First-principles data

Task: estimate the r²SCAN result for PtCoSn (space group C2/m).
Answer: density of states within about 0.2 eV of the Fermi level 0.453 states/eV per atom, spin polarisation near the Fermi level -8.05 % and largest spin moment on one atom 1.653 μB

Task: estimate the r²SCAN result for Rh4NiPtAl6 (space group C2/m).
Answer: formation energy -1.04 eV/atom

Q: What does SevenNet-0 (machine-learned potential) give for BaLaFeRuO6 (space group P-42_1m)?
A: The volume is 13.0 Å³/atom.

Task: estimate the HSE result for cubic perovskite KTaO3 (+1% biaxial strain parallel to (110)).
Answer: calculated band gap 3.43 eV
In the lab, unstrained KTaO3 (Pm-3m) shows a band gap of 3.55 eV (295 K, spectroscopic ellipsometry).

Q: What does r²SCAN give for Pd6CuAuIn2 (space group P-1) (+1.6% biaxial strain in the (001) plane, other dimensions held)?
A: The density of states within about 0.4 eV of the Fermi level is 0.392 states/eV per atom, the energy relative to the unstrained cell is 8.651 meV/atom and the mean in-plane stress, positive in tension is 5.207 GPa.

Q: What does GW (G0W0 from HSE06) give for B-type Y2O3 (+4.5% biaxial strain parallel to (010))?
A: The calculated smallest direct gap is 5.946 eV.
As measured, unstrained Y2O3 (cubic, Ia-3) has a band gap of 5.6 eV.

Task: estimate the TM result for Mo2VTe6 (space group C2/m).
Answer: calculated band gap 0.00 eV

Q: What does BEEF-vdW give for Rb2NiPbO4 (space group P2/m)?
A: The largest spin moment on one atom is 1.541 μB.

Task: estimate the HSE result for PdAuIn4 (space group P4/mmm).
Answer: density of states within about 0.2 eV of the Fermi level 0.291 states/eV per atom

Task: estimate the PBE0-1/3+SOC result for LiIBr2 (space group R-3m).
Answer: calculated band gap 2.90 eV

Task: estimate the GGA-PBEsol result for TiCoSi (space group F-43m).
Answer: density of states within about 0.2 eV of the Fermi level 1.883 states/eV per atom, mean Fermi velocity 1.505 10⁵ m/s, shear modulus (Hill average) 52.46 GPa, Young's modulus (Hill average) 143.0 GPa, elastic constant C11 260.3 GPa and elastic constant C12 130.4 GPa

Q: What does GGA-PBEsol give for Li2CaPbCl6 (space group R3) (+1.5% uniaxial strain along [0001])?
A: The mean electron effective mass is 1.09 m_e.